Simulation summary

Task: estimate the HSE06 result for PbAl$_{2}$Si$_{2}$O$_{8}$ [P-3].
Answer: calculated E$_{g}$ (direct) 5.740 eV

Q: What does HSE06 give for Be$_{2}$Zn$_{3}$S$_{3}$Te$_{2}$ [R3m]?
A: The cell volume per atom is 21 A^3/atom.

Q: What does SevenNet-l3i5 (machine-learned potential) give for Cu$_{8}$Ga [I4/mmm]?
A: The ΔH$_{f}$ is 0.0 eV atom⁻¹.

Q: What does r2SCAN give for MgBiS$_{2}$I [C2/m] (remark: without LO-TO splitting)?
A: The highest Γ-point phonon frequency is 313 cm-1.

Q: What does OFR2 give for Sc$_{3}$InB$_{4}$ [Pmmm]?
A: The D(E) averaged from about 0.2 eV below to about 0.2 eV above E$_{F}$ is 0.368 states/eV per atom.

Q: What does PBEsol give for V2GeSi3 [Amm2]?
A: The polycrystalline P-wave velocity is 7.975 km/s, the speed of sound (shear waves, polycrystal) is 4.901 km/s and the θ$_{D}$ from elastic constants is 685.9 K.

Task: estimate the vdW-DF2 result for Cs$_{2}$K$_{2}$NaLi$_{3}$Te$_{4}$ [Fmm2].
Answer: electron effective mass m* 0.24 m_0

Q: What does PBEsol give for Sr$_{2}$Mg$_{2}$Pd$_{2}$Sn$_{3}$Ge [C2]?
A: The bulk elastic modulus is 61 GPa.

Q: What does PBEsol give for CdZn$_{3}$Te$_{4}$ [R3m] (uniaxial strain ε = +3% along [11-20])?
A: The cell volume per atom is 30 A^3/atom.

Task: estimate the HSE06+D3(BJ) result for HfSn2S6 [P-3m1].
Answer: cell volume per atom 22 A^3/atom

Q: What does HSE06 give for Hf$_{3}$B$_{4}$ [Immm]?
A: The D(E) averaged from about 0.2 eV below to about 0.2 eV above E$_{F}$ is 0.210 states/eV per atom.

Task: estimate the LDA result for BaCaZn$_{2}$Ga$_{2}$ [P-3m1].
Answer: D(E) averaged from about 0.2 eV below to about 0.2 eV above E$_{F}$ 0.468 states/eV per atom

Task: estimate the HISS result for NbAs [I4$_{1}$md] (biaxial ε$_{∥}$ = -2%, (110) plane).
Answer: cell volume per atom 17 A^3/atom
Experiment gives unstrained NbAs (I41md) a volume of 17.39 Å³/atom (diffraction).

Task: estimate the PBEsol+DMFT result for PdPtTe$_{2}$ [C2/m].
Answer: largest long-lived d-shell local moment in the paramagnetic state 0.018 Bohr magnetons, max. instantaneous d moment 0.702 Bohr magnetons and effective mass enhancement 1.010

Q: What does PBEsol give for Y$_{2}$HfN$_{3}$ [P-3m1] (remark: without LO-TO splitting)?
A: The highest Γ-point phonon frequency is 523 cm-1.

Task: estimate the r2SCAN result for zinc-blende ZnSe [F-43m] (shear strain of +5.4% between the [110] and [001] directions).
Answer: calculated band gap 1.7 eV
Measurements on unstrained ZnSe (F-43m) find a band gap of 2.8 eV (bulk).